DFT results

Q: What does vdW-DF3-opt2 give for rutile manganese(II) fluoride (#136)?
A: The volume is 13 Å3/atom.
Experiment gives it a volume of 13.11 Å³/atom (diffraction).

Q: What does r2SCAN+rVV10 give for H-phase Ti2AlC?
A: The length of lattice vector a is 3.050 Å and the unit cell dimension c is 13.691 Å.
When Ti2AlC (P63/mmc) is measured, a = 3.063, c = 13.645 Å (powder, X-ray diffraction).

Q: What does LDA give for PbBiO2Cl (Cmcm)?
A: The volume is 18 Å3/atom.
Measurements on PbBiO2Cl (Cmcm) find a volume of 19.49 Å³/atom (diffraction).

Q: What does r2SCANh give for chromium aluminum carbide MAX phase?
A: The length of lattice vector a is 2.858 Å and the unit cell dimension c is 12.903 Å.
In experiments on Cr2AlC (P63/mmc), a = 2.86, c = 12.82 Å (H phase).

Q: What does PBE0 give for LaIr3 (#166)?
A: The formation energy is -0.6 eV atom⁻¹.

Task: estimate the PBE result for zirconium triselenide (#11).
Answer: formation energy -1.1 eV atom⁻¹

Task: estimate the vdW-DF-cx result for CTGS (#150).
Answer: length of lattice vector a 8.096 Å and unit cell dimension c 4.988 Å
In experiments on it, a = 8.098, c = 4.977 Å (single crystal, 100 K, single-crystal X-ray diffraction).

Q: What does optB86b-vdW give for half-Heusler titanium nickel tin?
A: The bulk modulus B0 is 132 GPa.
Experiment gives TiNiSn (F-43m) a bulk modulus of 124.9 GPa.

Task: estimate the RPBE result for Ti2CS MAX phase.
Answer: formation energy -1.2 eV atom⁻¹

Q: What does vdW-DF2 give for bismuth copper oxyselenide (#129)?
A: The volume is 20 Å3/atom.

Q: What does r2SCANh give for NaI (Fm-3m)?
A: The bulk modulus B0 is 17 GPa.
As measured, it has a bulk modulus of 14.5 GPa.

Task: estimate the r2SCANh result for tetragonal bismuth oxybromide (#129) (at the r2SCAN+rVV10 geometry).
Answer: calculated minimum direct band gap 3.35 eV
In the lab, BiOBr (P4/nmm) shows a smallest direct gap of 3.0 eV (293 K, optical absorption).

Task: estimate the PBE0 result for CsCl-type ScAu.
Answer: formation energy -0.8 eV atom⁻¹
When it is measured, the formation enthalpy is -152 kJ/mol.

Task: estimate the revTPSS result for olivine-type cadmium orthogermanate (#62).
Answer: volume 14 Å3/atom
As measured, it has a volume of 13.54 Å³/atom (diffraction).

Task: estimate the HSE06+D3 result for cryolite (sodium hexafluoroaluminate).
Answer: electronic contribution to the dielectric constant 1.81

Q: What does r2SCAN0 give for RbBa2P5O15 (#7)?
A: The formation energy is -2.7 eV atom⁻¹.

Task: estimate the revTPSS result for infinite-layer LaNiO2.
Answer: length of lattice vector a 3.939 Å and unit cell dimension c 3.348 Å
Experiment gives it a = 3.958, c = 3.363 Å (infinite-layer tetragonal, 300 K, powder XRD).

Task: estimate the r2SCAN+D3 result for cubic potassium manganese fluoride (remark: in its own antiferromagnetic order).
Answer: magnetization M 0.0 μ_B/atom

Task: estimate the an optimally tuned hybrid with spin-orbit coupling result for LiBaB9O15 (#167) (at the r2SCAN geometry).
Answer: calculated minimum direct band gap 9.62 eV

Q: What does PBE give for γ-Ni31Si12?
A: The μ_spin(Ni) is 0.00 μB.

Q: What does BLYP give for SiI4 (Pa-3) (remark: it relaxed far from the starting structure)?
A: The volume is 270 Å3/atom.
In the lab, it shows a volume of 42.98 Å³/atom (diffraction).

Q: What does OFR2 give for MnP-type NiSi (Pnma)?
A: The isotropic shear modulus is 89.4 GPa, the isotropic Young's modulus is 230 GPa, the polycrystalline Poisson's ratio ν is 0.287, the elastic stiffness coefficient c11 is 290 GPa, the elastic stiffness coefficient c12 is 173 GPa and the elastic stiffness coefficient c13 is 103 GPa.
In the lab, NiSi (Pnma) shows a Young's modulus of 132 GPa (average in polycrystalline thin film).

Task: estimate the PBE result for LuAu2 (I4/mmm).
Answer: volume 20 Å3/atom

Q: What does HSE06 give for YNiSb (#216)?
A: The length of lattice vector a is 6.317 Å.
When it is measured, a = 6.312 Å (diffraction).